At the DFT (PBEsol) level, rhombohedral Ag$_{4}$BaAs$_{2}$ [#166] shows a computed band gap of 0.00 eV.
According to HSE06 hybrid DFT, alpha-tin (+4.5% biaxial strain in the (001) plane, other dimensions held) (remark: doubtful) has a computed band gap of 0.23 eV. In the lab, unstrained Sn (α, Fd-3m) shows a band gap of 0.0 eV (0 K).
According to HISS, orthorhombic ordered Sn$_{0.125}$Si$_{0.875}$ [#38] (on the lattice of GeSi7) has a computed band gap of 0.79 eV.
At the DFT-LDA level, tetragonal InTi$_{2}$LuC [#123] (on the lattice of ScTi2InC) shows a computed band gap of 0.00 eV.
According to HSE06 hybrid DFT, cubic NiPtSi [#216] (on the lattice of PtPdSi) has a computed band gap of 0.00 eV. Measurements on unstrained NiPtSi (P-62m) find a band gap of 0 eV (metallic, no gap).
According to DD-RSH-CAM, trigonal BiCaKI$_{6}$ [#149] (-0.8% biaxial strain in the (0001) plane) has a computed band gap of 4.53 eV.
At the HSE06 hybrid DFT level, Ga2AlN2P [P3m1] (+1% biaxial strain in the (11-20) plane) shows a computed band gap of 0.00 eV.
At the ωB97X level, trigonal Te$_{4}$As$_{3}$PI$_{4}$ [#156] (+0.8% uniaxial strain along [1-100]) shows a computed band gap of 4.78 eV.
According to MVS, orthorhombic ZnCu$_{2}$SiS$_{2}$Se$_{2}$ [#42] (at 6 GPa) has a computed band gap of 2.03 eV.
At the TM level, hexagonal lead telluride [#194] (-2.4% biaxial strain in the (11-20) plane) shows a computed band gap of 0.00 eV. Measurements on unstrained PbTe (Fm-3m) find a band gap of 0.3 eV (approximate).
According to HSE06 hybrid DFT, tetragonal Be$_{4}$NaAs$_{3}$ [#123] has a computed band gap of 0.77 eV.
According to HSE06 hybrid DFT, orthorhombic TaScN$_{2}$O [#26] (on the lattice of YTaN2O) has a computed band gap of 2.24 eV.
According to r2SCAN meta-GGA, rhombohedral ordered Mg$_{0.2}$Zn$_{0.8}$S$_{0.4}$Se$_{0.6}$ [#160] has a computed band gap of 2.07 eV.
According to BEEF-vdW, monoclinic SnIn [#11] has a computed band gap of 0.00 eV. As measured, SnIn (phase not stated) has a band gap of 0 eV (a metal, no gap).
At the r2SCAN+D4 level, orthorhombic Be$_{4}$CdS$_{2}$Se$_{3}$ [#44] (+3% uniaxial strain along [010], other dimensions held) shows a computed band gap of 2.59 eV.
At the r2SCAN+D3(BJ)-ATM level, Rb5KSOTe [P4mm] shows a computed band gap of 1.02 eV.